Simulation summary

With PBEsol, we obtain for a 2D sheet of Bi4 S9 Sb2 (remark: doubtful) a harmonic mean of the directional hole effective masses of 1.154 m_e. Calculations on zinc-blende FeN (F-43m) (+1.5% biaxial strain in the (001) plane, other dimensions held) with r2SCAN yield a near-Fermi-level density of states (DOS, window half-width ≈ 0.2 eV) of 0.564 states/eV per atom, a mean carrier speed at the Fermi energy of 3.986 10⁵ m/s, an energy relative to the unstrained structure of 7.892 meV per atom and a ⟨σ∥⟩ (tension positive) of 8.947 GPa. Calculations on Al1 N4 Sc1 Y2 (R-3m) with PBE yield a lowest ω_opt(Γ) (< 0 if imaginary) of 99.17 cm^-1 and a mean high-frequency relative permittivity of 9.861. With r2SCAN, we obtain for S4 V1 W1 (P-3m1) a total magnetic moment per atom of 0.16 μB/atom. With LDA, we obtain for HfPtS2Se2 (Pm) a harmonic mean of the directional hole effective masses of 0.610 m_e. Calculations on Fe1 Ni1 Pd1 Pt1 (Pmmm) (-2.4% biaxial strain in the (001) plane) with PBE yield a total magnetic moment per atom of 1.16 μB/atom. With PBEsol, we obtain for Sn (Ia-3) a calculated energy band gap of 0.00 eV. Experimentally, Sn (α (gray tin), Fd-3m) has a band gap of 0.0 eV (zero-gap). Calculations on 1T-HfS2 (P-3m1) (+3% biaxial strain in the (0001) plane, other dimensions held) with PBE+D3(BJ) yield a static dielectric constant of 31.4. As measured, unstrained HfS2 (CdI2 type, P-3m1) has a static permittivity of 20.5 (in the basal plane, 298 K, from oscillator fit to reflectance, infrared reflectance). With PET-OMAD-S (machine-learned potential), we obtain for scheelite-type AgTcO4 an atomic volume of 13.1 Å³ per atom. As measured, it has a volume of 13.84 Å³/atom (100 K, diffraction). Calculations on C49 TiSi2 (Cmcm) (+1.5% uniaxial strain along [010]) with PET-OMat-S (machine-learned potential) yield an atomic volume of 14.5 Å³ per atom. When unstrained TiSi2 (Fddd) is measured, the volume is 14.14 Å³/atom (diffraction). Calculations on L12 Ni3Fe with PBEsol yield a near-Fermi-level density of states (DOS, window half-width ≈ 0.2 eV) of 0.757 states/eV per atom, a near-EF spin polarization of -58.75 % and a maximum site-projected spin moment of 2.828 μB. In experiments on it, the ordered moment is 2.99 μB (Cu3Au type, for Fe, ordered state). Calculations on Ba1 Ca1 Nb2 O6 (P4/mmm) with PBEsol yield a near-Fermi-level density of states (DOS, window half-width ≈ 0.2 eV) of 0.246 states/eV per atom. Calculations on Li2 Nb1 O6 Ta1 (R-3) with rSCAN yield a calculated energy band gap of 3.20 eV. With HSE06@PBE, we obtain for Al2CS (R3m) a calculated energy band gap of 1.80 eV. With r2SCAN+rVV10, we obtain for Al2 As1 P1 (P-4m2) (+2% uniaxial strain along [110]) a calculated energy band gap of 1.66 eV. Calculations on 15R-SiC (R3m) with Vashishta (force field) yield an atomic volume of 10.3 Å³ per atom. Experimentally, SiC (P3m1) has a volume of 10.34 Å³/atom (diffraction). Calculations on a sheet of MoS2 with PBE yield a calculated energy band gap of 1.65 eV. Calculations on a 2D sheet of Ge1 Te1 with PBE yield an electron affinity (EA) of 3.37 eV. Calculations on antiperovskite AlCo3C with PBEsol yield a Hill shear modulus of 127.2 GPa, a Young's modulus (Voigt–Reuss–Hill average) of 327.4 GPa, a single-crystal elastic constant C11 of 503.8 GPa, a single-crystal elastic constant C12 of 133.1 GPa, a single-crystal elastic constant C44 of 98.44 GPa and a VRH Poisson's ratio of 0.287. With r2SCAN, we obtain for Ge1 Si7 Sn2 (Imm2) (+1.5% shear strain between [001] and [100]) a mean nearest-neighbor separation of 2.422 Å, a min. Si–1NN distance of 2.380 Å and a longest center-to-vertex distance in the Si coordination polyhedron of 2.562 Å. With LDA, we obtain for Ba1 Cs1 (C2/m) (+1% uniaxial strain along [010]) a near-Fermi-level density of states (DOS, window half-width ≈ 0.2 eV) of 1.446 states/eV per atom. With PBE, we obtain for Pt1 Si2 Ti1 (P4/mmm) a crystal density of 8.658 g/cm³, a mean nearest-neighbor separation of 2.676 Å, a lattice parameter along the a axis of 4.046 Å, a cell length c of 3.504 Å and a mean bond length between the Pt site and its 12 nearest neighbours of 2.738 Å. Calculations on Ti3Ta3Al2C4 (P3m1) with TPSS yield a near-Fermi-level density of states (DOS, window half-width ≈ 0.4 eV) of 0.313 states/eV per atom. With PET-OMAD-S (machine-learned potential), we obtain for As1 Ga1 In1 P1 (Cm) (+0.75% uniaxial strain along [010]) an energy relative to the unstrained structure of 0.349 meV per atom and a uniaxial tensile stress (negative in compression) of 0.631 GPa.